Simulation summary

At the HSE level, tetragonal Zn2SSe [I-42d] shows a theoretical band gap of 2.9 eV.
According to r²SCAN, C7Si9 [R3m] has a volume of 11 Å³/atom.
According to PBEsol+SOC, cubic Ni2SiO4 [Fd-3m] has a largest spin moment on one atom of 1.553 μB and a largest orbital moment on one atom, in size of 0.156 μB. Measurements on Ni2SiO4 (Pnma) find an ordered moment of 2.03 μB (for Ni, 2 K, neutron powder diffraction).
At the HSE level, tetragonal MgScZr2 [P4mm] shows a density of states within about 0.2 eV of the Fermi level of 0.842 states/eV per atom and a mean Fermi velocity of 2.386 10⁵ m/s.
At the HSE level, CaC2-III [C2/m] (remark: without LO-TO splitting) shows a highest zone-center phonon frequency of 1966 cm-1. Measurements on CaC2 (I4/mmm) find a highest zone-centre phonon of 1860 cm⁻¹ (powder).
At the HISS level, ReRhCoSi [F-43m] (remark: without LO-TO splitting) shows a highest zone-center phonon frequency of 250 cm-1.
At the r²SCAN level, trigonal Ga3PSb2 [P3m1] shows a volume of 26 Å³/atom.
At the r2SCAN+rVV10 level, trigonal HfPtS3Te [P3m1] shows a theoretical band gap of 0.0 eV.
At the HISS level, orthorhombic VNiSi [Imma] shows a density of states within about 0.2 eV of the Fermi level of 0.450 states/eV per atom.
According to HISS, orthorhombic Ni2Ge [Pmmn] has a theoretical band gap of 0.0 eV.
According to HSE, Ta2WSi2 [P4/mbm] has a theoretical band gap of 0.0 eV.
At the PET-OMat-S (machine-learned potential) level, D022 VPt3 (+0.75% [110] uniaxial strain) shows a volume of 15 Å³/atom. Experimentally, unstrained VPt3 (I4/mmm) has a volume of 14.36 Å³/atom (diffraction).
At the r²SCAN level, IrN2 [P21/c] (remark: without LO-TO splitting) shows a highest zone-center phonon frequency of 882 cm-1.
According to CHGNet 0.3.0 (machine-learned potential), trigonal SnSi3Ge4 [P3m1] (under 1 GPa pressure) has a volume of 23 Å³/atom.
At the r²SCAN level, rhombohedral PtCoO2 [R-3m] (under 15 GPa pressure) shows a volume of 10 Å³/atom.
At the r2SCAN+rVV10 level, hexagonal SnHgSeTe [P6_3mc] shows a volume of 33 Å³/atom.
At the HSE level, Pb4GeCSn2 [R3m] shows a theoretical band gap of 0.0 eV.
At the r²SCAN level, CaRh3GaGe [P-6m2] shows a volume of 17 Å³/atom.
According to GGA-PBEsol, 2H-CuAlO2 [P63/mmc] (+0.8% biaxial strain in the (10-10) plane) has a theoretical smallest direct gap of 2.448 eV.
According to TPSS, Ca3AuN [Pm-3m] has a density of states within about 0.2 eV of the Fermi level of 0.514 states/eV per atom.
At the HSE level, orthorhombic Ba4SeS2Te [Pmmm] (+1% [001] uniaxial strain) shows a theoretical band gap of 2.6 eV.
At the GGA-PBEsol level, orthorhombic ZnHg3S4 [Amm2] (remark: without LO-TO splitting) shows a highest zone-center phonon frequency of 310 cm-1.
According to CHGNet 0.3.0 (machine-learned potential), rhombohedral Ca2FeAgO6 [R-3] (remark: without LO-TO splitting) has a highest zone-center phonon frequency of 579 cm-1.
At the MACE-MPA-0 (machine-learned potential) level, CsRbK2Au2Sb2 [Pm] shows a transverse speed of sound in a polycrystal of 1.179 km/s and an elastic Debye temperature of 116.8 K.